Al4O10SiSn (Amm2) by DFT-LDA → volume 10.0 Å³/atom
ordered Cs0.75Rb0.25H (Pm-3m) by SevenNet-0+D3(BJ) (machine-learned potential) → volume 30.2 Å³/atom
rutile-type tungsten(IV) oxide by GGA-PBEsol → volume 10.9 Å³/atom; vs experiment: WO2 (P21/c): volume 11.09 Å³/atom (diffraction)
GaNaTe2 (I4/mcm) by vdW-DF-cx → volume 28.3 Å³/atom
LaNiZn (P-62m) by MACE-MPA-0 (machine-learned potential) → volume 20.0 Å³/atom
niobium(IV) sulfide (Cm) by rev-vdW-DF2 → volume 19.4 Å³/atom
AsGa4In4Sb7 (Pm) by GGA-PBE → volume 32.5 Å³/atom
Cd3CoSSe3 (Amm2) by GGA-PBE → volume 26.6 Å³/atom
LiNiSSe (P3m1) by GGA-PBEsol → volume 15.2 Å³/atom
FeGe2Mn (P21) by PET-OMat-S (machine-learned potential) → volume 13.2 Å³/atom
BiGeSbTe4 (R3m) by rev-vdW-DF2 → volume 31.9 Å³/atom
fcc gold by GGA-PBE → volume 17.9 Å³/atom; vs experiment: volume 16.88 Å³/atom (293 K, diffraction)
CoMoNiSi6 (I4mm) by GGA-PBE → volume 14.0 Å³/atom
YSi2TaO8 (I-4) by DFT-LDA → volume 9.6 Å³/atom
AsLa4N3 (Pm-3m) by MACE-MPA-0 (machine-learned potential) → volume 21.5 Å³/atom
YScAl2O6 (R3) by r2SCAN+rVV10 → volume 10.5 Å³/atom
As3Cd2I (C2/c) by MACE-MPA-0 (machine-learned potential) → volume 28.2 Å³/atom; vs experiment: volume 26.35 Å³/atom (diffraction)
Al2CoRu (P4/mmm) by MACE-MPA-0 (machine-learned potential) → volume 12.7 Å³/atom
Si5GeN8 (I-4) by GGA-PBE → volume 10.0 Å³/atom
NiPdSi (P3m1) by SevenNet-0 (machine-learned potential) → volume 13.4 Å³/atom
ScGaN2 (C2) by PET-OMat-S+D3(BJ) (machine-learned potential) → volume 10.5 Å³/atom
Ga2NP (P3m1) by GGA-PBE → volume 16.1 Å³/atom
LaSb2 (Cmce) by PET-OMAD-S (machine-learned potential) → volume 29.5 Å³/atom
FeNiB (Fmmm) by PET-OMat-S (machine-learned potential) → volume 8.8 Å³/atom
HfZr7C6N2 (C2/m) by GGA-PBEsol → volume 12.4 Å³/atom
C2Pb3Sn (C2221) by GGA-PBE → volume 25.0 Å³/atom
GeRu (Pm-3m) by r²SCAN → volume 13.7 Å³/atom
aluminium nitride (F-43m) by r²SCAN → volume 10.4 Å³/atom; vs experiment: AlN (P63mc): volume 10.43 Å³/atom (diffraction)
AlCTaTi (P-3m1) by r²SCAN → volume 14.1 Å³/atom
GeNi2Ru2Si2Sn (Pm) by r²SCAN → volume 14.4 Å³/atom
ordered In0.25Ga0.75N (P-43m) by GGA-PBE → volume 12.8 Å³/atom
MnP-type CrP (Pnma) by SevenNet-0 (machine-learned potential) → volume 12.2 Å³/atom; vs experiment: volume 12.47 Å³/atom (diffraction)